Within r²SCAN, monoclinic KBC₉N₃F₅ (P2₁/c) is found to have a volume of 14.8 Å³/atom. In the lab, it shows a volume of 14.65 Å³/atom (123 K, diffraction).

Within r²SCAN, monoclinic Cs₂Tl₂CdF₆ (C2/m) is found to have a volume of 24.5 Å³/atom.

LaCuMg2Se4 (Cmcm) was studied in r²SCAN, where its volume equals 22.1 Å³/atom.

Within r²SCAN, YNiRh (Imma) is found to have a volume of 16.3 Å³/atom.

Ba3MgSi2 (Ibam) was studied in r²SCAN, where its volume equals 34.7 Å³/atom.

triclinic BaAg(SeO₄)₂ (P1̄) was studied in r²SCAN, where its volume equals 14.7 Å³/atom.

Within r²SCAN, orthorhombic Cu₅Al₂ (Cccm) is found to have a volume of 12.6 Å³/atom.

Within r2SCAN+U, orthorhombic V₃O₂(BO₃) (P2₁2₁2) is found to have a volume of 9.9 Å³/atom.

Within r²SCAN, orthorhombic SrNiGa₂ (Cmcm) is found to have a volume of 20.1 Å³/atom.

Within r²SCAN, orthorhombic CaSbO₂Cl (Cmcm) is found to have a volume of 17.2 Å³/atom.

MgPt5Te (P4/mmm) was studied in r²SCAN, where its volume equals 17.1 Å³/atom.

tetragonal MgPt (P4/mmm) was studied in r²SCAN, where its volume equals 15.4 Å³/atom.

orthorhombic Sr₄BiSe₂ (Cmcm) was studied in r2SCAN+rVV10, where its volume equals 35.2 Å³/atom.

Within r2SCAN+rVV10, Rb3NaCe2S6 (C2/m) is found to have a volume of 28.1 Å³/atom.

Within r2SCAN+rVV10, monoclinic PbBiBr₅ (P2₁/m) is found to have a volume of 32.3 Å³/atom.

Within r²SCAN, orthorhombic TaFeNiIr (Pmmm) is found to have a volume of 13.3 Å³/atom.

Within r²SCAN, monoclinic BaAg₂PdF₆ (C2/m) is found to have a volume of 16.1 Å³/atom.

La8RuIrPd2 (P2/m) was studied in r²SCAN, where its volume equals 32.5 Å³/atom.

Within r²SCAN, orthorhombic Ag₄Au₃Zn₄ (Imm2) is found to have a volume of 16.3 Å³/atom.

orthorhombic EuBr₂·H₂O (Pnma) was studied in r²SCAN, where its volume equals 18.6 Å³/atom.

monoclinic ZrPd₈Ga₂ (C2/m) was studied in r²SCAN, where its volume equals 15.3 Å³/atom.

Within r²SCAN, Fr4Pb3F10 (I4/mmm) is found to have a volume of 24.0 Å³/atom.

Within r²SCAN, tetragonal Cr₃NiRh₁₂ (P4/mmm) is found to have a volume of 13.4 Å³/atom.

Within r²SCAN, tetragonal Sr₂Rh₄GaGe₃ (P4̄m2) is found to have a volume of 18.7 Å³/atom.